We ran PBE0@PBE on the (010) surface of Sr3P4 [Fdd2] (8.6 Å film) and found that its theoretical smallest direct gap is 2.402 eV.

When NiPtGeSi(100) surface [Pmn2_1] (3.6 Å film) is calculated with PBEsol, the WF is 4.9 eV.

When a Cd-on-In substitution (Cd_In) (next to 1 As and 3 Sb) in CuPt-ordered InAs0.5Sb0.5 (1 in 14) is calculated with PBEsol, the a-axis length is 4.431 Å, the lattice constant c is 22.05 Å, the average distance from the dopant site to its 4 nearest neighbors is 2.712 Å and the volume change per atom is -0.538 %.

We ran PET-MAD-S 1.6 (machine-learned potential) on a neutral missing S atom (V_S) (site 6 of 7) in ZnCd6S7 [P1] (28-atom cell, from the pure elements) and found that its formation energy E_f is 3.0 eV.

When NiPtSi [F-43m] is calculated with PET-OMat-S (machine-learned potential), the bulk modulus B is 183 GPa.

When Hg2Cd5Mg3S2Se8 [Pm] is calculated with PET-OMAD-S (machine-learned potential), the enthalpy of formation is -0.7 eV per atom.

When NaNCO(11-20) surface [R3m] (3.5 Å film) is calculated with r²SCAN+rVV10, the electron affinity χ is 1.3 eV.

We ran PBE on AgNa4Cl5(100) surface [Immm] (6.0 Å film) and found that its theoretical VBM–CBM gap is 1.5 eV.

When rutile-type SiO2(110) surface (6.0 Å film) is calculated with PBE, the surface energy per unit area is 0.8 J/m^2. When SiO2 (amorphous) is measured, the mean surface energy is 0.27 J/m² (surface enthalpy).

When AlGaSbAs [Cm] is calculated with LDA (remark: doubtful: it includes the strain energy of another functional's geometry), the enthalpy of formation is -0.3 eV per atom.

We ran r2SCAN on F substituting for C in TiTaCN [R3m] (1 in 7) and found that its density of electronic states g(E) within roughly 0.4 eV on either side of the Fermi level is 0.356 states/eV per atom.

We ran PBEsol on ordered CuIn0.5Al1.5(110) surface [Fmm2] (8.6 Å film) and found that its WF is 4.3 eV.

We ran revPBE+D3(BJ) on a 2D sheet of matlockite-type BiOI (2 layers) and found that its ionization energy is 6.5 eV.

When ilmenite-type SnMnO3 [R-3] is calculated with r2SCAN, the a-axis length is 5.362 Å and the lattice constant c is 14.49 Å. When SnMnO3 (R-3) is measured, a = 5.359, c = 14.505 Å (diffraction).

We ran PBEsol on ordered Mg0.75Zn0.25O(110) surface [P4/mmm] (6.3 Å film) and found that its electron affinity χ is 2.5 eV.

We ran r²SCAN+rVV10 on ordered NiGe0.5Si0.5(010) surface [Pmc2_1] (5.6 Å film) and found that its WF is 4.5 eV.

When SnSi7 [Cmm2] is calculated with PBE, the a-axis length is 3.952 Å, the b-axis lattice constant is 9.582 Å, the lattice constant c is 9.861 Å, the D_calc is 2.804 g/cm3, the nearest-neighbor distance averaged over all atoms is 2.401 Å and the average distance from Sn to its 4 nearest neighbors is 2.596 Å.

We ran WC on the (001) surface of bcc Fe [Im-3m] (7.0 Å film) and found that its net magnetic moment μ is 2.5 μB/atom.

When a Se-on-Sb substitution (Se_Sb) in ordered GaSb0.75P0.25 [P-43m] (16.7% Se) is calculated with PBEsol, the density of electronic states g(E) within roughly 0.4 eV on either side of the Fermi level is 0.172 states/eV per atom.

When YH3O3 [P6_3/m] is calculated with MACE-MPA-0 (machine-learned potential), the enthalpy of formation is -2.1 eV per atom. As measured, YH3O3 (P63/m) has a formation enthalpy of -1435 kJ/mol (298 K).

When neutral Ge on the Si site (Ge_Si) in Sn2GeSiO8 [P2] (48-atom cell, from the pure elements) is calculated with PET-OMat-S (machine-learned potential), the formation energy E_f is 2.8 eV.

We ran PBE on EuTe(001) surface [Fm-3m] (15.9 Å film) and found that its ionization energy is 3.7 eV. Measurements on EuTe (Fm-3m) find an ionisation energy of 4.6 eV (photothreshold).

When a neutral Ge-on-Si antisite (next to 5 Ge, 2 Mo and 3 W) in WMoGe2Si2 [Cm] (36-atom cell, from the pure elements) is calculated with r2SCAN (remark: doubtful: it includes the strain energy of another functional's geometry), the formation energy E_f is 0.5 eV.

We ran PBE on a neutral missing Sb atom (V_Sb) in Na3As-type Na3Sb (24-atom cell, Na-rich) and found that its formation energy E_f is 0.9 eV.